Simulation summary

| Formula | Symmetry | Case | Functional | Remark | Result | experimental value |
|---|---|---|---|---|---|---|
| zinc-blende Sn0.5Ge0.5 | - | (110)-oriented surface, 4.4 Å layer with hydrogen surface passivation | PW91 | - | electron affinity χ 3.60 eV | - |
| Ba2AgSb | Fm-3m | (110) surface, 11.6 Å film | DFT (r2SCAN) | - | electron affinity χ 2.52 eV | - |
| PbSe | Cmcm | Bi substituting for Se, 1 in 12 | PET-OMat-S (machine-learned potential) | doubtful: it includes the strain energy of another functional's geometry | substitution energy E_sub 1.92 eV | - |
| GaTaO4 | Pmc21, orthorhombic | (010)-oriented surface, 15.0 Å thick layer | HSE06@PBE | - | calculated band gap 4.68 eV | bulk GaTaO4 (P2/c): band gap 4.61 eV (powder, diffuse reflectance) |
| LaNd3Zr4O14 | R-3m | - | DFT (PBEsol) | - | formation energy -3.56 eV atom⁻¹ | - |
| CsTlClI | P4mm, tetragonal | (110)-oriented surface, 13.7 Å thick layer | r2SCAN+D3(BJ) | - | electron affinity χ 1.73 eV | - |
| zinc-blende InAs | - | N_{As}, 1 of 16 replaced | DFT (PBE) | - | substitution energy E_sub 1.54 eV | - |
| InGa7Se5S3 | - | sheet | HSE03 | doubtful: it includes the strain energy of another functional's geometry | mixing energy relative to isostructural In8Se5S3 and Ga8Se5S3 sheets 10.92 meV per atom | - |